Computed values

Calculations on the (212) surface of UVC2 (space group Pnma) with r²SCAN yield a work function of 2.86 eV.
With r²SCAN, we obtain for the (112) tetragonal Al2GaMn surface (space group I4/mmm, #139) an adsorption energy of F by r2SCAN of -1.399 eV.
Calculations on the (101) monoclinic Al2GaN3 surface (space group Cm, #8) with r²SCAN+rVV10 yield a surface energy of 2.44 J/m2.
With r²SCAN, we obtain for the (001) monoclinic Al2Ag2Se3S surface (space group C2, #5) a surface energy of 0.44 J/m2.
Calculations on hexagonal cadmium(II) sulfide (space group P63mc, #186) with r²SCAN+rVV10 yield a density of 4.79 g/cm³, an energy above competing phases of -393 meV/atom and a cohesive energy of 2.99 eV/atom. Experiment gives CdS (greenockite, P63mc) a density of 4.8 g/cm³ (specific gravity of mineral). Experiment gives CdS (phase not stated) a cohesive energy of 132 kcal/mol (four-coordinate structure).
Calculations on the (110) tetragonal InRbTe2 surface (space group I4/mcm, #140) with r²SCAN+rVV10 yield an ionization energy of 3.40 eV.
Calculations on monoclinic Al2Ge2O7 (space group C2/c, #15) with r²SCAN+rVV10 yield a calculated band gap of 4.45 eV.
With r²SCAN+rVV10, we obtain for monoclinic Ir2SbO6 (space group C2/m, #12) a bulk modulus of 229 GPa.
Calculations on Mg8Hg4Zn4TeS15 (space group Cm) with r²SCANh yield a calculated band gap with spin-orbit coupling of 2.25 eV, a density of 4.21 g/cm³ and an energy above competing phases of 62 meV/atom.
With r²SCAN, we obtain for SrBi2 (space group P21/m) an energy of formation of -0.71 eV/atom.
With r²SCAN+rVV10, we obtain for monoclinic ordered Bi2Te0.5S2.5 (space group C2/m, #12) a density of 6.31 g/cm³, an energy above competing phases of 135 meV/atom and a cohesive energy of 3.07 eV/atom.
Calculations on C14 zirconium dialuminide with r²SCAN yield an energy of the cheapest swap of two unlike atoms of 3.21 eV.
With r²SCAN, we obtain for the point defect B_i in trigonal Nb10Ge7 (space group P-31m, #162) a change of the cell's net moment with one B atom added of 0.00 μB.
With r²SCAN+rVV10, we obtain for the (103) monoclinic Sn3SbSe6 surface (space group P21/m, #11) (remark: perhaps lowered by a distortion) a surface energy of 0.25 J/m2.
With r²SCAN, we obtain for the (110) orthorhombic Os2Ta3 surface (space group Cmm2, #35) a surface energy of 3.13 J/m2.
With r²SCAN, we obtain for tetragonal In5CuS8 (space group P-42m, #111) a bulk modulus of 36 GPa.
With r²SCAN, we obtain for tetragonal HgLa3O2 (space group P4mm, #99) a density of 6.58 g/cm³ and a states at Fermi level of 0.332 per eV per atom.
Calculations on tetragonal In3CuP2S2 (space group P-4m2, #115) with r²SCAN+rVV10 yield a shear modulus of 29 GPa and a Young's modulus of 77 GPa.
With r²SCAN+rVV10, we obtain for hexagonal AlNb3C2 (space group P63/mmc, #194) a net moment of 0.00 μB/atom.
Calculations on the (001) monoclinic NbSn11Ba4O16 surface (space group Pm, #6) with r²SCAN yield a surface energy of 0.35 J/m2.
Calculations on the (10-11) rhombohedral Zn7Mg2 surface (space group R-3m, #166) with r²SCAN (remark: perhaps lowered by a distortion) yield a surface energy of 0.92 J/m2.
Calculations on the (001) orthorhombic Bi3Hf4Te surface (space group Pmmn, #59) with RPBE yield an adsorption energy of H by RPBE of -0.45 eV, an adsorption energy of OH by RPBE of 0.63 eV and an adsorption energy of H less that of OH by RPBE of -1.08 eV.
Calculations on orthorhombic InMnCuSe3 (space group C2221, #20) with r²SCAN+rVV10 yield a largest atomic moment of 4.21 μB, a magnetisation of 0.00 T and a lead of parallel spins over the best other order of -81 meV per magnetic atom.
With r²SCAN, we obtain for rhombohedral Zn16AuHo2 (space group R3m, #160) a shear modulus of 56 GPa and a Young's modulus of 141 GPa.
With HSE06, we obtain for rhombohedral BiSbTe3 (space group R3m, #160) a calculated band gap of 0.64 eV.
With r²SCAN, we obtain for the (01-15) rhombohedral Nb2HfC2 surface (space group R3m, #160) a surface energy of 2.10 J/m2.
Calculations on triclinic Y3HfP4O16 (space group P1, #1) with HSE06 yield a calculated least direct gap of 2.29 eV.
Calculations on the (001) tetragonal strontium orthostannate surface (space group P42/ncm, #138) with DD-RSH-CAM, as a correction to r²SCAN yield an electron affinity by DD-RSH-CAM of 0.13 eV and an ionisation energy by DD-RSH-CAM at the most stable face of 6.33 eV.
With r²SCANh, we obtain for marcasite-type RuSb2 (space group Pnnm) a volume of 21.2 Å³/atom. As measured, it has a volume of 21.05 Å³/atom (diffraction).
With r²SCAN, we obtain for Y4ThPd15 (space group P4/mmm) an energy of the cheapest swap of two unlike atoms of -0.30 eV.
Calculations on the (100) monoclinic Ba5Si8O21 surface (space group C2/c, #15) with r²SCAN yield a surface energy of 0.79 J/m2.
With PET-MAD, on structures that it relaxed and DFT didn't, we obtain for the (100) cubic InCu4Mg surface (space group F-43m, #216) (remark: on (100), with the saddle 0.20 eV below the gas) a barrier to splitting gaseous H2O by a learned potential, which relaxed the structures of 0.00 eV.